- C₆H₄BrNO in P2₁, #4: LDA (remark: doubtful: it relaxed to a cell whose proportions differ from the given one's by over 8%) V/N 10 A^3/atom; vs expt.: volume = 11.84 Å³/atom (100 K, diffraction)
- Mg₂OSc₆ in Fm-3m, #225, -1.5% biaxial strain parallel to (110): PET-OMat-S (machine-learned potential) V/N 21 A^3/atom
- WS2 in P-6m2, at 1.5 GPa: r²SCAN+D3(BJ) hole effective mass (harmonic mean over directions) 0.808 m₀; vs expt.: WS2 (single layer, P63/mmc): hole mass = 0.4 m_e (monolayer, film, 110 K, ARPES)
- AuLa₂Si₂Zn in P-6m2, #187: HSE06 computed bandgap energy 0.0 eV
- TiSnPt2S8 in C2/m, -0.8% uniaxial strain along [001]: GGA-PBEsol (remark: doubtful: the gap is so narrow that the bands may be inverted) hole effective mass (harmonic mean over directions) 0.589 m₀
- Ag₄BiPt₄ in I4/mmm, #139: GGA-PBEsol density of electronic states g(E) within roughly 0.2 eV on either side of the Fermi level 0.516 states/eV per atom, G_Hill 36.43 GPa, modulus of elasticity (Hill average) 101.6 GPa, stiffness matrix element C11 209.0 GPa, stiffness matrix element C12 124.4 GPa, stiffness matrix element C13 143.6 GPa
- CaCu₄MgSb₄Sr₂ in C2/m, #12: r²SCAN V/N 24 A^3/atom
- Be₄Cd₂Se₃Te₃ in P3m1, #156, +0.8% biaxial strain parallel to (0001): HSE06 V/N 24 A^3/atom
- C₁₀H₈N₂O₂Te in P-1, #2: rVV10 K0 15 GPa
- SnGe4Se3Te2 in I4mm: r²SCAN formation energy per atom -0.1 eV atom⁻¹
- La₄PSeTe₂ in P2/m, #10: r²SCAN computed bandgap energy 0.0 eV
- CoMg₂Sc₂ in I4/mmm, #139, at 8 gigapascals: BEEF-vdW (remark: doubtful) density of electronic states g(E) within roughly 0.2 eV on either side of the Fermi level 0.504 states/eV per atom
- AgMnBi in P4/nmm: r²SCAN density of electronic states g(E) within roughly 0.4 eV on either side of the Fermi level 0.315 states/eV per atom, largest on-site spin moment 3.973 μB
- KLiSbTl in R3m, #160: PET-OMAD-S (machine-learned potential) V/N 31 A^3/atom
- S₂Se in R-3m, #166: r²SCAN+D3(BJ) ρ 3.720 g cm⁻³, mean distance to the closest neighbouring atom 2.511 Å, a-axis length 3.533 Å, c lattice constant 17.72 Å, mean distance between the selenium site and the 6 closest atoms 2.511 Å
- AgAl₄Co₃ in Im-3m, #229: MACE-MPA-0 (machine-learned potential) lowest zone-center optical phonon frequency (negative if imaginary) 109.3 cm⁻¹
- L12 InNi₃, ↑↓↑↓ spin stacking of (111) planes: TM largest on-site spin moment 0.003 μB
- Hf₃O₈Zr in Amm2, #38, +1% biaxial strain parallel to (001): PET-MAD-S 1.6 (machine-learned potential) strain energy Es 4.096 meV per atom, mean in-plane stress (negative in compression) 5.802 GPa
- kyanite (Al₂O₅Si), -2.4% biaxial strain parallel to (100): r²SCAN a-axis length 5.626 Å, lattice constant b 6.952 Å, c lattice constant 7.662 Å, ρ 3.804 g cm⁻³, mean distance to the closest neighbouring atom 1.701 Å, min. Al–1NN distance 1.791 Å; vs expt.: Al2O5Si (P-1): a = 7.12, b = 7.848, c = 5.574 Å (single crystal, single-crystal X-ray diffraction, on the paper's own axes); unstrained Al2O5Si (kyanite, P-1): density = 3.68 g/cm³ (mean specific gravity of gem material)
- FeIrSc₄ in P4/mmm, #123: PBEsol+SOC computed bandgap energy 0.0 eV
- PbAg2GeO4 in I222: r²SCAN formation energy per atom -1.0 eV atom⁻¹
- CCoFe₂Sc in P4/mmm, #123: GGA-PBEsol lowest zone-center optical phonon frequency (negative if imaginary) 174.8 cm⁻¹
- BaCF in C2/m, #12, under +1.5% shear between [100] and [010]: HSE06 mean distance to the closest neighbouring atom 2.188 Å, min. C–1NN distance 1.251 Å, distance from carbon to the furthest atom in its first coordination sphere 1.251 Å
- K₂PdS₂ in Cmc2₁, #36: GGA-PBEsol ρ 3.396 g cm⁻³, mean distance to the closest neighbouring atom 2.675 Å, a-axis length 3.612 Å, lattice constant b 11.47 Å, c lattice constant 11.74 Å, average distance from the K site to the atoms in its nearest-neighbour shell 3.273 Å